Calculations on a freestanding sheet of BiVC2 with DFT (PBEsol) (remark: doubtful) yield an EA of 5.19 eV.
Calculations on KAg in P4/mmm, #123 with DFT-LDA yield a cell volume per atom of 27.2 Å^3/atom.
With r2SCAN meta-GGA, we obtain for a freestanding sheet of HfTiS2Se2 a cell length a of 3.608 angstrom, a b-axis length of 6.250 angstrom and a geometric thickness (center to center of the outermost atoms) of 3.114 angstrom.
Calculations on a sheet of WSeTe in P-3m1 (2 layers) with r2SCAN meta-GGA (remark: doubtful) yield an ionization potential (IP) of 5.50 eV.
Calculations on Pb incorporated on the In sublattice (next to 6 In and 6 Nb) in TiNbInC in P-6m2, #187 (1 out of 8) with DFT (PBEsol) yield an energy of substitution of 0.64 eV.
Calculations on Al incorporated on the Zn sublattice in BeZnO2 in I-42d, #122 (1 out of 8) with MS2 yield a theoretical largest eigenvalue gap in the neighborhood of the Fermi level of 2.931 eV and a theoretical highest occupied to lowest unoccupied eigenvalue gap of 0.000 eV.
Calculations on orthorhombic palladium monosilicide with DFT (PBEsol) yield a cell volume per atom of 14.5 Å^3/atom. Measurements on it find a volume of 14.65 Å³/atom (diffraction).
With r2SCAN meta-GGA, we obtain for rhombohedral nickel subsulfide (remark: doubtful: it includes the strain energy of another functional's geometry) an E_f of -0.45 eV atom⁻¹. In the lab, Ni3S2 (R32) shows a formation enthalpy of -203 kJ/mol (trigonal, 298 K).
Calculations on the (111) surface of K2S in Fm-3m (8.5 Å film) with TPSS yield a theoretical lowest direct bandgap of 2.355 eV.
Calculations on the ZrTi3 (0001) surface in P6_3/mmc, #194 (9.4 Å slab) with DFT (PBEsol) yield a work function φ of 4.41 eV.
Calculations on a freestanding sheet of IrRh3As4I4 with DFT (PBEsol) (remark: doubtful: the cell and its end members may not have kept one structure) yield an alloy formation energy referenced to the corresponding RhAsI and IrAsI sheets of -4.527 meV atom⁻¹.
With DFT (PBEsol), we obtain for C incorporated on the N sublattice in Li5NCl2 in R-3m, #166 (1 out of 4) (remark: doubtful) a net spin magnetic moment per cell of 1 μB.
With PET-OMat-S (machine-learned potential), we obtain for Si6GeC3Sn2 in P1, #1 an E_f of 0.39 eV atom⁻¹.
With GLLB-SC, we obtain for Ga5AlN6 in Cm, #8 a theoretical largest eigenvalue gap in the neighborhood of the Fermi level of 3.673 eV and a theoretical highest occupied to lowest unoccupied eigenvalue gap of 3.673 eV.
With r2SCAN+rVV10, we obtain for a neutral Zr-site vacancy (site 1 of 2) in Ba4Zr3SnO12 in P4/mmm, #123 (40-atom cell, chemical potentials of the pure elements) (remark: doubtful: it includes the strain energy of another functional's geometry) a defect formation enthalpy ΔHf of 17.96 eV.
Calculations on S incorporated on the Sb sublattice in B1 yttrium antimonide (1 out of 16) with DFT (PBEsol) yield an electronic DOS in a window of about ±0.4 eV centered on the Fermi energy of 0.181 states/eV per atom.
Calculations on a neutral N-site vacancy (next to 5 Hf and 1 Zr) in Hf4ZrN5 in I4/m, #87 (30-atom simulation cell) with r2SCAN+rVV10 yield an electronic DOS in a window of about ±0.4 eV centered on the Fermi energy of 0.308 states/eV per atom.
With DFT (PBEsol), we obtain for neutral H at an interstitial site in zinc-blende aluminum nitride (Al-rich case, periodic cell with 54 atoms) a defect formation enthalpy ΔHf of 2.74 eV.
Calculations on half-Heusler lithium zinc arsenide in F-43m, #216 with PBE+D3(BJ)+U yield a cell volume per atom of 16.4 Å^3/atom.
Calculations on the (10-10) surface of Pt2Si in P-62m (11.2 Å film) with vdW-DF2 yield a work function φ of 5.13 eV. When Pt2Si (I4/mmm) is measured, the work function is 5.6 eV (approximate mid-value of reported values).
Calculations on a freestanding sheet of W2S3Se in Cm, #8 (1L) with PBE+D3(BJ) (remark: doubtful) yield a CBM effective mass of 0.41 m0.
Calculations on In3GaTeSe3 in Cm with PBEsol+D3(BJ) yield a theoretical lowest direct bandgap of 0.244 eV.
Calculations on the ZrSiC2 (10-10) surface in P6_3mc, #186 (8.5 Å slab) with HSE06@PBE yield an ionization potential (IP) of 3.44 eV.
With PW91, we obtain for a neutral B antisite on the Si site in LiBSiO4 in I-4, #82 (35-atom simulation cell) a theoretical largest eigenvalue gap in the neighborhood of the Fermi level of 6.363 eV and a theoretical highest occupied to lowest unoccupied eigenvalue gap of 0.000 eV.
With MACE-MPA-0 (machine-learned potential), we obtain for I incorporated on the S sublattice in CdBe3SSe3 in R3m, #160 (1 out of 4) an energy of substitution of 1.79 eV.
With r2SCAN meta-GGA, we obtain for a (100) slab of tungsten digermanide (WGe2) in I4/mmm, #139 (5.0 Å slab) a specific surface energy of 1.79 J/m².
Calculations on the (111) surface of cubic SrF2 in Fm-3m (10.0 Å film) with DFT (PBE) yield a theoretical lowest direct bandgap of 6.502 eV.
With DFT (PBEsol), we obtain for Ta2CrSi6 in C222, #21 an electronic DOS in a window of about ±0.2 eV centered on the Fermi energy of 0.393 states/eV per atom.
With PET-OMat-S+D3(BJ) (machine-learned potential), we obtain for a neutral S antisite on the Te site in WMoS3Te in P3m1, #156 (24-atom cell, chemical potentials of the pure elements) a defect formation enthalpy ΔHf of -1.53 eV.
Calculations on the wurtzite beryllium telluride (11-20) surface in P6_3mc, #186 (8.0 Å slab) with DFT (PBEsol) yield an EA of 3.22 eV.
Calculations on the AlBN2 (11-20) surface in P3m1, #156 (8.6 Å slab) with HSE06@PBE yield an EA of 2.10 eV.
Calculations on ScInN2 in P4/mmm, #123 with DFT (PBE) yield a cell length a of 3.252 angstrom and a length of lattice vector c of 4.655 angstrom.